PbFCl-type LaOI (P4/nmm): calculated and measured properties

Band gap. Calculations give 3.98 eV with LAK, 3.83 eV with r2SCAN meta-GGA, 4.73 eV with HSEsol, 6.13 eV with PBE0@PBE, 5.38 eV with HSE06@PBE, 3.36 eV with DFT (PBE), 3.28 eV with revPBE, 3.32 eV with PW91, 3.30 eV with DFT (PBEsol) and 3.36 eV with PBE+D3(BJ). Measurements give 4.82 eV (optical gap, powder, diffuse reflectance edge).

Lattice constant a. Calculations give 4.163 Å with DFT (PBE). Experiment gives 4.144 Å (PbFCl type) and 4.14 Å (PbFCl type).

Volume. Calculations give 27.61 Å³/atom with r2SCAN meta-GGA, 29.7 Å³/atom with PW91, 27.85 Å³/atom with MACE-MPA-0 (machine-learned potential), 29.23 Å³/atom with PET-OMAD-S (machine-learned potential), 28.15 Å³/atom with LAK and 29.43 Å³/atom with DFT (PBE). Experiment gives 26.12 Å³/atom (diffraction).

Lattice constant c. Calculations give 10.18 Å with DFT (PBE). Experiment gives 9.14 Å (PbFCl type).